Simulation summary

| Compound | Symmetry | Case | measured | Functional | Remark | Computed band gap [eV] |
|---|---|---|---|---|---|---|
| WS2 | - | free-standing 2D crystal, +3% equibiaxial in-plane strain | - | HSE06@PBE | - | 1.64 |
| monoclinic GaTlMg10 | C2, monoclinic | - | - | revTPSS | - | 0.00 |
| CaCd2As2 | P-3m1 | on the lattice of CaCd2P2 | - | GGA-PBEsol | - | 0.47 |
| monoclinic Cd4MgO5 | Cm, monoclinic | under an applied pressure of 5 GPa | - | DFT-LDA | doubtful: the gap is so narrow that the bands may be crossed or inverted | 0.09 |
| tetragonal Pb3Si2C | I-4m2, tetragonal | - | - | DFT-LDA | - | 0.00 |
| trigonal In2AlGa3N6 | P31m, trigonal | - | - | GGA-PBEsol | - | 1.23 |
| Ge3C | P3m1 | +1.12% shear strain between [11-20] and [1-100] | - | GGA-PBE | - | 0.00 |
| trigonal ZrSSe | P3m1, trigonal | under uniaxial strain of +1.2% in the [11-20] direction | unstrained ZrSSe (alloy, P-3m1): band gap 1.32 eV (optical absorption) | HSE06 hybrid DFT | - | 1.11 |
| hexagonal SiO2 | P6322, hexagonal | - | SiO2 (amorphous, fused silica): band gap 9.0 eV (298 K) | HSE06@PBE | - | 7.24 |
| monoclinic Al2GaInO6 | Cm, monoclinic | - | - | HSE06@PBE | - | 4.24 |
| trigonal CdZnTe2 | P3m1, trigonal | -2.25% uniaxial deformation along [11-20], cell otherwise fixed | - | GGA-PBE | - | 0.60 |
| monoclinic SnGeTe2 | C2, monoclinic | - | - | HSE06 hybrid DFT | - | 0.20 |
| monoclinic InGa3As3Sb | Cm, monoclinic | - | - | HSE06 hybrid DFT | - | 0.74 |
| monoclinic ZrSi5N8 | Pm, monoclinic | - | - | GFN1-xTB (tight binding) | - | 1.58 |
| trigonal PbSi3C4 | P3m1, trigonal | under uniaxial strain of +1.5% in the [11-20] direction | - | GW (G0W0 from PBEsol) | - | 0.83 |
| MgCd2S2Se | P3m1 | -0.8% biaxial strain in the (11-20) plane | - | HSE06@PBE | - | 1.99 |